DFT (r2SCAN) gives Ga₃Al₅As₈ (gallium aluminum arsenide) in Cm, no. 8 (+2.25% uniaxial strain parallel to [001]) a lattice parameter a of 13.93 angstrom, a b lattice parameter of 7.974 angstrom, a lattice parameter c of 7.104 angstrom, a mass per unit volume of 4.237 g cm⁻³, a mean nearest-neighbour (NN) spacing of 2.459 angstrom and a distance from aluminum to the closest atom in its first coordination shell of 2.454 angstrom. DFT (r2SCAN) gives the Ni-Cu compound NiCu in Pm3̄m, no. 221 (remark: doubtful: the cell is unstable against strain in DFT) a C11 of 174.0 GPa, a C12 of 199.5 GPa and a C44 of 128.6 GPa. PBEsol+D3 predicts that C₁₆H₂₂N₂O₄S in P1, no. 1 (at 2 GPa) has a theoretical band-gap energy of 1.44 eV. DFT-PBEsol predicts that Ce₂O₂S in P3̄m1, no. 164 (+3% (0001) biaxial strain) has a lattice parameter a of 4.024 angstrom, a lattice parameter c of 6.530 angstrom, a mass per unit volume of 6.242 g cm⁻³, a mean nearest-neighbour (NN) spacing of 2.417 angstrom, a distance from sulfur to the closest atom in its first coordination shell of 2.955 angstrom and a maximum first-shell S–neighbour separation r_max of 2.955 angstrom. When Ce2O2S (A-type rare earth oxide, P-3m1) is measured, a = 4.004, c = 6.872 Å. When unstrained Ce2O2S (hexagonal, P-3m1) is measured, the density is 6 g/cm³ (298 K). r2SCAN+D3(BJ) gives Zn₃SiS₂F₆ in P3̄m1, no. 164 a volume of 15.6 Å³/atom. hybrid DFT (HSE06) gives A15 V₃Pd ([110], [001] shear strain component = +1.2%) a theoretical band-gap energy of 0.00 eV. In experiments on unstrained V3Pd (A15, Pm-3n), the band gap is 0 eV (a metal, no gap). TM predicts that RhMn in Pm-3m has a volume of 13.5 Å³/atom. As measured, it has a volume of 14.10 Å³/atom (diffraction). DFT-PBEsol gives Cr3Fe5 in Cmmm (remark: doubtful) a volume of 10.5 Å³/atom.